Calculated properties

Within AM05, orthorhombic Al4PAs3 (space group No. 25) is found to have a volume per atom of 22.3 A^3/atom. tetragonal TiAg4Te4 (space group No. 121) ((110) biaxial strain, ε = -3%) was studied in GAM, where its volume per atom equals 31.8 A^3/atom. Within vdW-DF-cx, tetragonal Au4BC (space group No. 123) is found to have a volume per atom of 14.8 A^3/atom. Within r2SCAN meta-GGA, rhombohedral Al2PSb (space group No. 160) (under an applied pressure of 1 GPa) is found to have a volume per atom of 24.4 A^3/atom. SrRu2P2 (space group Fmmm) was studied in DFT (PBEsol), where its volume per atom equals 17.7 A^3/atom. tetragonal TiHfN2S (space group No. 107) ((001) biaxial strain, ε = +0.5%) was studied in AM05, where its volume per atom equals 18.2 A^3/atom. orthorhombic aluminum niobate (space group No. 30) (+2.4% uniaxial deformation along [100]) was studied in DFT-LDA, where its volume per atom equals 9.9 A^3/atom. tetragonal CdCuAgSiTe4 (space group No. 82) was studied in r2SCAN meta-GGA, where its volume per atom equals 29.7 A^3/atom. orthorhombic CuAl (space group No. 63) was studied in r2SCAN meta-GGA, where its volume per atom equals 13.3 A^3/atom. In experiments on CuAl (C2/m), the volume is 14.03 Å³/atom (diffraction). trigonal Al2GaAs3 (space group No. 156) was studied in DFT-LDA, where its volume per atom equals 22.4 A^3/atom. Within r2SCAN meta-GGA, tetragonal SnMoS4 (space group No. 82) (remark: doubtful: two programs disagree under PBEsol) is found to have a volume per atom of 28.9 A^3/atom. Within r2SCAN meta-GGA, monoclinic InTl3K2Br6 (space group No. 5) is found to have a volume per atom of 36.8 A^3/atom.